Calculated properties

r²SCAN gives rhombohedral Zn2SbBr (R-3m, no. 166) a cell volume per atom of 24 Å^3/atom.

WC gives hexagonal ZnS (P6_3mc, no. 186) (initial space group P63mc, form 1) a cell volume per atom of 19 Å^3/atom. In experiments on ZnS (8-layer polytype, P63mc), the volume is 19.71 Å³/atom (diffraction).